In experiments on UB4 (P4/mbm), the formation enthalpy is -245.6 kJ/mol (298 K). UB4 in P4/mbm was studied in revPBE, where its formation energy per atom equals -0.52 eV per atom.
BaFe12O19 in P63/mmc was studied in MS2, where its formation energy per atom equals -1.51 eV per atom.
cubic Hf3N4 in I-43d was studied in GGA-PBE, where its formation energy per atom equals -1.51 eV per atom.
Experiment gives Re2O7 (P212121) a formation enthalpy of -1263 kJ/mol, or -1.454 eV/atom (298 K). Within GGA-PBEsol, dirhenium heptoxide (Re$_2$O$_7$) in P2$_1$2$_1$2$_1$, orthorhombic is found to have a formation energy per atom of -1.56 eV per atom.
Experimentally, ZrSi2 (Cmcm) has a formation enthalpy of -159.4 kJ/mol (orthorhombic, 298 K). Within GGA-PBEsol, C49 zirconium disilicide is found to have a formation energy per atom of -0.76 eV per atom.
Within vdW-DF3-opt2, Heusler Ni$_2$VSn is found to have a formation energy per atom of -0.13 eV per atom.
Within r²SCAN+D4, Ta$_4$AlC$_3$ in P6$_3$/mmc, hexagonal is found to have a formation energy per atom of -0.67 eV per atom.
Experimentally, NaB3O5 (P21/c) has a formation enthalpy of -2.6476 eV/atom (monoclinic, 298 K). sodium triborate (NaB$_3$O$_5$) in P2$_1$/c, monoclinic was studied in vdW-DF3-opt2, where its formation energy per atom equals -2.51 eV per atom.
Rb$_2$Cu$_2$TiS$_4$ in P4$_2$/mcm, tetragonal was studied in r²SCANh, where its formation energy per atom equals -1.28 eV per atom.
Rh$_2$VSn in I4/mmm, tetragonal was studied in r²SCAN+rVV10, corrected for spin-orbit coupling, where its formation energy per atom equals -0.50 eV per atom.
Measurements on LaP (Fm-3m) find a formation enthalpy of -72.2 kcal/mol (NaCl type). rock salt lanthanum monophosphide was studied in revTPSS, where its formation energy per atom equals -1.63 eV per atom.
When Ge3N4 (phase not stated) is measured, the formation enthalpy is -65.3 kJ/mol (298 K). Within AM05, γ-germanium(IV) nitride in Fd$\bar{3}$m, cubic is found to have a formation energy per atom of -0.03 eV per atom.
Within SCAN, pyrite-type osmium ditelluride is found to have a formation energy per atom of -0.14 eV per atom.
Measurements on Co2TiSi (Fm-3m) find a formation enthalpy of -245 kJ/mol, or -0.636 eV per atom (give or take 0.018, at 298 K, by direct synthesis calorimetry). Co$_2$TiSi in Fm$\bar{3}$m, cubic was studied in r²SCAN+rVV10, where its formation energy per atom equals -0.70 eV per atom.
Within BEEF-vdW, Na$_2$CdGe$_2$S$_6$ in Cc, monoclinic is found to have a formation energy per atom of -0.71 eV per atom.
In experiments on LaNi5 (P6/mmm), the formation enthalpy is -161.4 kJ/mol (298 K, Al solution calorimetry). Within optB88-vdW, CaCu5-type LaNi5 in P6/mmm is found to have a formation energy per atom of -0.32 eV per atom.